Crystal; Symmetry; System; Theory; Remark; Result; expt.
In3PSb2; I-4m2; biaxial ε_∥ = +0.5%, (001) plane; PBE+D3(BJ); -; volume 32.2 Å³ per atom; -
B1 strontium telluride; -; -; MS2; -; volume 37.5 Å³ per atom; -
ZrP2S6; Fdd2; -; PBEsol; -; volume 27.5 Å³ per atom; -
AsSbSeTe2; Cm; -; PET-OMat-S (machine-learned potential); doubtful: it relaxed to a cell whose proportions differ from the given one's by over 8%; "shear modulus (Hill average) 18.43 GPa; Young's modulus (Hill average) 43.25 GPa; Poisson's ratio (Hill average) 0.173; longitudinal speed of sound in a polycrystal 2.896 km/s; transverse speed of sound in a polycrystal 1.820 km/s; elastic Debye temperature 188.5 K"; -
CsCl-type VMn; -; -; vdW-DF-cx; -; volume 11.5 Å³ per atom; volume 12.19 Å³/atom (diffraction)
Ba2LiOsO6; Fm-3m; under biaxial strain of +1.5% in the (111) plane, other dimensions fixed; PET-OMat-S (machine-learned potential); -; "energy relative to the unstrained cell 3.539 meV/atom; mean in-plane stress, positive in tension 2.698 GPa"; -
Al4AsPS3; P-6m2; -; PBE; -; "lattice constant a 7.572 Å; lattice constant c 3.570 Å; density 2.904 g/cm³; mean distance to the nearest neighbour 2.431 Å"; -
ZrSn2S6; C2/m; biaxial ε_∥ = -2.25%, (001) plane; GW (G₀W₀@PBE); -; calculated smallest direct gap 2.211 eV; -
In5P2Sb3; Imm2; +1% uniaxial strain along [010]; PBEsol; -; volume 30.7 Å³ per atom; -
Ba2SnTiO6; P4/mmm; under biaxial strain of -3% in the (001) plane, other dimensions fixed; HSE06; -; calculated band gap 3.34 eV; -
MnAu; R-3m; -; LDA (VWN); "not the ground state; doubtful"; "density of states within about 0.2 eV of the Fermi level 0.636 states/eV per atom; spin polarisation near the Fermi level -44.67 %"; -
Sc2InGaO6; P-3m1; biaxial ε_∥ = +1%, (0001) plane; SevenNet-0 (machine-learned potential); -; "energy relative to the unstrained cell 2.899 meV/atom; mean in-plane stress, positive in tension 3.616 GPa"; -
Mn2Fe2PtNi5; P4mm; uniaxial strain ε = +0.5% along [001]; PBEsol; -; "density of states within about 0.2 eV of the Fermi level 1.007 states/eV per atom; spin polarisation near the Fermi level -43.70 %; largest spin moment on one atom 3.360 μB"; -
zinc blende magnesium telluride; -; -; GW (G₀W₀@PBE); -; calculated smallest direct gap 3.852 eV; band gap 3.6 eV
Ti3SiO8; C2/m; +1% biaxial strain in the (001) plane; HSEsol; -; calculated smallest direct gap 2.860 eV; -
InAl2P3; P3m1; -; PBE; without LO-TO splitting; highest zone-center phonon frequency 428 cm⁻¹; -
MgCd2S2Se; P3m1; biaxial ε_∥ = -1.6%, (11-20) plane; PBEsol; -; volume 24.7 Å³ per atom; -
MnZnTe2; P-4m2; +1.5% biaxial strain in the (001) plane; PBEsol; -; net magnetic moment 0.00 μB per atom; -
InGaAl2O6; R3; -; PBE0@PBE; -; calculated smallest direct gap 5.231 eV; -
Co4HfTaGe4; Cmmm; -; MACE-MPA-0 (machine-learned potential); -; bulk modulus 192 GPa; -
RhMnS4; P2_1/c; -; MACE-MPA-0 (machine-learned potential); -; volume 14.6 Å³ per atom; -
wurtzite zinc oxide; P6_3mc; uniaxial strain ε = +0.5% along [0001]; PET-OMat-S (machine-learned potential); -; volume 12.4 Å³ per atom; unstrained ZnO (P63mc): volume 11.90 Å³/atom (293 K, diffraction)
BiInN2; P4/mmm; -; PBEsol; -; bulk modulus 139 GPa; -
WRe7; Pmmm; uniaxial strain ε = -1.5% along [100]; EAM (force field); -; "energy relative to the unstrained cell 4.228 meV/atom; uniaxial stress, positive in tension -6.156 GPa"; -
HfZrNbS6; P3m1; biaxial ε_∥ = -2.4%, (0001) plane; PBE+D3(BJ); -; volume 19.6 Å³ per atom; -
thiospinel CuTi2S4; Fd-3m; biaxial ε_∥ = +2%, (001) plane; PBE; -; calculated band gap 0.00 eV; unstrained CuTi2S4 (Fd-3m): band gap 0 eV (a metal, no gap)
Nb4AsP3; Cm; +1% biaxial strain in the (001) plane; LDA; -; "energy relative to the unstrained cell 3.020 meV/atom; mean in-plane stress, positive in tension 3.059 GPa"; -
HfSi (hafnium monosilicide); Cmmm; -; r2SCAN; -; volume 17.5 Å³ per atom; HfSi (Pnma): volume 16.97 Å³/atom (diffraction)
ordered Mg0.5Zn0.5O; C2/m; -; r2SCAN; -; "lattice constant a 9.943 Å; lattice constant b 2.999 Å; lattice constant c 5.183 Å; density 5.312 g/cm³; mean distance to the nearest neighbour 2.108 Å; β of the conventional cell 100.0 °"; -
YTiO3; Pm-3m; -; PBE; -; "Poisson's ratio (Hill average) 0.361; longitudinal speed of sound in a polycrystal 7.148 km/s; transverse speed of sound in a polycrystal 3.334 km/s; elastic Debye temperature 491.8 K"; -
TaIrAl2; I-4m2; uniaxial strain ε = -1.2% along [110]; PBEsol; -; mean transverse strain 0.324 %; -
antifluorite dimagnesium carbide; -; uniaxial strain ε = -1.2% along [001]; PBE0@PBE; -; calculated smallest direct gap 2.936 eV; -